Simulation summary

| Compound | Space group | Case | measured | Functional | Remark | Result |
|---|---|---|---|---|---|---|
| C8H5ClN4 | P-1 | P = 3 GPa | - | r2SCAN+D3(BJ) | - | calculated bandgap 2.63 eV |
| hexagonal Gd2O3 | - | -0.8% (11-20) biaxial strain | unstrained Gd2O3 (Ia-3): band gap 5.3 eV (approximate) | HSE06 | doubtful: the k-points may have missed a band edge, or a crossing of bands | calculated bandgap 5.58 eV |
| TaNbPtS6 | Cm | - | - | SCAN | - | density of states within about 0.2 eV of the Fermi energy 0.422 states/eV per atom |
| rock-salt CdS | - | +3.6% (111) biaxial strain | - | PBEsol | - | E(ε) − E(0) 20.08 meV atom⁻¹; ⟨σ_∥⟩ (tension positive) 4.377 GPa |
| ZnInN | P4/nmm | - | - | revTPSS | - | density of states within about 0.2 eV of the Fermi energy 0.340 states/eV per atom |
| Co3Ni2Pd2 | R3m | -2% (11-20) biaxial strain | - | PBEsol | - | lattice constant a 2.545 Å; c lattice constant 42.45 Å; density ρ 10.41 g cm⁻³; mean nearest-neighbour distance 2.435 Å; shortest Co–neighbor distance in the first coordination shell 2.375 Å; longest Co bond length in the first coordination shell 2.616 Å |
| SnP4S7 | P-3m1 | - | - | rev-vdW-DF2 | - | ΔH_f -0.11 eV per atom |
| CsCl-type CoSi | Pm-3m | - | - | HSE06 | - | volume per atom 10.5 Å³/atom |
| Fe3IrSi4 | R3 | - | - | PBEsol | - | net magnetization 0.14 μB/atom |
| B2 SnTe | - | P = 8 GPa | - | HSE06 | - | density of states within about 0.2 eV of the Fermi energy 0.551 states/eV per atom; ⟨v_F⟩ 10.49 10⁵ m/s |
| GaInS3 | Cmc21 | +1.2% (010) biaxial strain | - | SevenNet-l3i5+D3(BJ) (machine-learned potential) | - | E(ε) − E(0) 2.323 meV atom⁻¹; ⟨σ_∥⟩ (tension positive) 1.381 GPa |
| AlBiHK | P3m1 | - | - | PBEsol | - | lowest zone-centre optic mode frequency (negative when imaginary) 89.16 cm⁻¹ |
| La2O6SnSr | R3 | ordered, space group R3, 67% unlike pairs | - | AM05 | doubtful: it includes the strain energy of another functional's geometry | relative energy vs. the R3 ordering with 71% heteroatomic pairs -4.530 meV atom⁻¹ |
| CoNiPt2 | P4/mmm | - | - | PBEsol+SOC | - | density of states within about 0.2 eV of the Fermi energy 1.230 states/eV per atom; highest spin magnetic moment among all atomic sites 1.828 μB; largest single-atom μ_orb (magnitude) 0.066 μB |
| cubic SrTiO3 | Pm-3m | - | highest zone-centre phonon 546 cm⁻¹ (cubic perovskite, earlier experimental reports) | r2SCAN | without LO-TO splitting | top zone-centre optical mode 533 cm⁻¹ |
| Ge4MnS5 | I4 | at the lattice parameters of MnGe4Se5 | - | HSE06 | - | net magnetization 0.50 μB/atom |